DFT results

When Ta4Pb5O15 [#164] is calculated with r2SCANh, the calculated least direct gap is 4.02 eV and the density is 10.29 g/cm³.
When Si(CN2)2 [Pn-3m] is calculated with HSE06, the calculated least direct gap is 5.56 eV.
We ran r2SCAN+rVV10 on HfInPSe6 [#1] and found that its calculated least direct gap is 0.80 eV.
When ordered GeSe0.5S0.5 [#11] is calculated with HSE06, the calculated least direct gap is 1.30 eV and the calculated band gap with spin-orbit coupling is 0.81 eV. Experiment gives GeSe0.5S0.5 (alloy, Pnma) a smallest direct gap of 1.38 eV (polarised absorption and photoreflectance) and a band gap of 1.38 eV (polarised absorption and photoreflectance).
We ran r2SCAN+U+rVV10 on Al2CuO4 [#132] and found that its calculated least direct gap is 2.35 eV.
We ran HSE06 on ReSi18N30H11 [#1] and found that its calculated least direct gap is 3.84 eV.
When Mo2O3 [Ia-3] is calculated with r2SCAN+U, the calculated least direct gap is 2.45 eV.
When ReBr2Cl2 [#10] is calculated with HSE06+D3, the calculated least direct gap is 1.48 eV and the density is 5.73 g/cm³.
When olivine FeMgSiO4 is calculated with r2SCAN+U, the calculated least direct gap is 3.02 eV.
When AlZnAgO3 [#11] is calculated with r²SCAN, the calculated least direct gap is 1.38 eV.
We ran HSE06 on Tc2SrK2O5F2 [#139] and found that its calculated least direct gap is 2.89 eV, its density is 4.80 g/cm³ and its energy above competing phases is 35 meV/atom.
When AlPO4 [#14] is calculated with HSE06, the calculated least direct gap is 7.64 eV.